Computed values

Q: What does DFT (r2SCAN) give for NbVO₄ in Cmcm?
A: The spin polarisation near the Fermi level is 99.99 % and the largest spin moment on one atom is 1.839 μB.

Task: estimate the DFT (r2SCAN) result for a neutral Ni-on-Al antisite (next to 4 Al, 4 Nb and 4 Ni) in NbMoNi2Al4 in P-4m2 (32-atom cell).
Answer: density of states within about 0.4 eV of the Fermi level 0.764 states/eV per atom

Q: What does DFT (PBEsol) give for Ru3Co2Cu in Amm2?
A: The lattice constant a is 4.141 Å, the lattice constant b is 2.623 Å, the lattice constant c is 13.40 Å, the density is 11.06 g/cm³, the mean distance to the nearest neighbour is 2.523 Å and the shortest distance between two atoms is 2.486 Å.

Task: estimate the r2SCAN+SOC result for Sc at the Cu position in auricupride (AuCu₃) (1 out of 24).
Answer: density of states within about 0.4 eV of the Fermi level 0.302 states/eV per atom

Q: What does DFT (PBEsol) give for Ti₃CoZn₂ in P4/mmm?
A: The bulk modulus is 144 GPa.

Task: estimate the r2SCAN-L result for the (001) surface of VB in Pnma (8.5 Å film) (remark: doubtful: it includes the strain energy of another functional's geometry).
Answer: surface energy 4.0 J/m²

Task: estimate the optPBE-vdW result for a neutral Si vacancy (site 7 of 8) in TiPt₄Pd₃Si₈ in Pm (32-atom supercell).
Answer: density of states within about 0.4 eV of the Fermi level 0.404 states/eV per atom

Q: What does DFT (PBEsol) give for Be at the B position (site 2 of 2) in Ba₅B₄O₁₀F₂ in C2/c (1 out of 8)?
A: The net spin moment of the cell is 1 μB and the largest spin moment on one atom is 0.400 μB.

Q: What does DFT (r2SCAN) give for Zr₃Mn₃Ir₃Si₂Ge in Imm2?
A: The formation energy is -0.5 eV per atom.

Q: What does HISS give for Ir at the Pt position in L12 MnPt₃ (1 out of 24) (remark: doubtful)?
A: The net spin moment of the cell is 41.84 μB.

Q: What does DFT (r2SCAN) give for the (100) surface of TaWMo4 in Cmmm (6.7 Å film)?
A: The surface energy is 3.2 J/m².

Task: estimate the DFT (PBEsol) result for Zr substituting for Ti in Ti2MnF9 in P-3m1 (25% Zr).
Answer: density of states within about 0.4 eV of the Fermi level 0.392 states/eV per atom, spin polarisation near the Fermi level 78.97 %, net spin moment of the cell 12 μB and largest spin moment on one atom 4.278 μB

In the lab, UN (Fm-3m) shows a volume of 14.56 Å³/atom (diffraction).
Q: What does DFT (PBEsol) give for UN in Fm-3m?
A: The volume is 14 Å³ per atom.

Task: estimate the DFT (r2SCAN) result for a neutral Yb vacancy in YbB₂ in P6/mmm (54-atom supercell).
Answer: mean outward shift of the defect site's first shell of neighbours 0.033 Å and largest shift of a host atom 0.106 Å

Task: estimate the r2SCAN+D3(BJ) result for a neutral Bi-on-Ti antisite (14-fold site) in Ti₃Bi in C2 (Ti-rich limit, 32-atom supercell).
Answer: formation energy 2.1 eV

Task: estimate the SevenNet-0 (machine-learned potential) result for a (112̄0) slab of MgLa₂NbO₆ in R3̄ (11.4-Å-thick slab).
Answer: surface energy 0.7 J/m²

Q: What does DFT (r2SCAN) give for KTlS in P21/m?
A: The formation energy is -0.9 eV per atom.

Task: estimate the DFT (r2SCAN) result for a neutral Y vacancy (site 4 of 4) in Y₈C₄Bi in C2/m (26-atom supercell).
Answer: mean outward shift of the defect site's first shell of neighbours 0.188 Å and largest shift of a host atom 0.316 Å

Q: What does DFT (LDA) give for a (100) slab of ZrV₂B₂ in I4/mmm (10.2-Å-thick slab)?
A: The work function is 4.4 eV.

Task: estimate the PET-OMat-S (machine-learned potential) result for a (110) slab of Ca₂AuN in Cmcm (6.8-Å-thick slab).
Answer: surface energy 0.9 J/m²

Task: estimate the HSEsol result for BaPd₂Ga in P6₃/mmc.
Answer: density of states within about 0.2 eV of the Fermi level 0.412 states/eV per atom

Q: What does AM05+U give for a neutral O vacancy (site 3 of 3) in Li2MnSiO4 in Pmn21 (32-atom cell)?
A: The net spin moment of the cell is 20 μB and the largest spin moment on one atom is 4.629 μB.

Q: What does rVV10+SOC give for a film with its surfaces parallel to the (0001) planes of CoCu₄ (around 10 Å thick, {111} surface in the parent cubic setting, substitutional Ag on the outermost Cu sites)?
A: The calculated band gap is 0.0 eV.

Task: estimate the hybrid DFT (HSE06) result for Ba₃SiCl₂ in Immm.
Answer: calculated gap between filled and empty levels 0.174 eV

Q: What does DFT (r2SCAN) give for Cr at the Ta position in Zn₃Ta₂O₈ in C2/c (1 out of 4) (remark: doubtful)?
A: The largest spin moment on one atom is 0.964 μB.

Task: estimate the HISS result for MoSi2 in Pnma.
Answer: calculated band gap 0.0 eV

Task: estimate the r2SCAN+rVV10 result for Mo₄Cr₂S₄AsSe₇ in Pm (pair in the close arrangement) (remark: doubtful: the moment doesn't fit the electron count, so bands are partly filled on this k-mesh).
Answer: net spin moment of the cell 8.598 μB and largest spin moment on one atom 2.425 μB

Q: What does r2SCANh give for Be substituting for In in CdIn2O4 in I41/amd (1 in 8)?
A: The calculated widest gap near the Fermi level is 1.588 eV, the calculated gap between filled and empty levels is 0.000 eV, the net spin moment of the cell is 1 μB and the largest spin moment on one atom is 0.325 μB.

Q: What does hybrid DFT (HSE06) give for a (110) slab of YbB₆ in Pm3̄m (8.7-Å-thick slab) (remark: doubtful: it includes the strain energy of another functional's geometry)?
A: The surface energy is 3.4 J/m².

Task: estimate the SevenNet-0 (machine-learned potential) result for Sn at the Nb position in NbS in P3m1 (1 out of 18).
Answer: substitution energy 2.4 eV

Q: What does MACE-MPA-0 (machine-learned potential) give for a neutral Al-on-Zn antisite in Zn₂InAl₃O₈ in R3̄m (pure-element reservoirs, 28-atom supercell)?
A: The formation energy is -2.4 eV.

Task: estimate the rVV10 result for a freestanding sheet of HfZrS₂Se₂ in P2₁/m (1L nanosheet).
Answer: calculated band gap 0.8 eV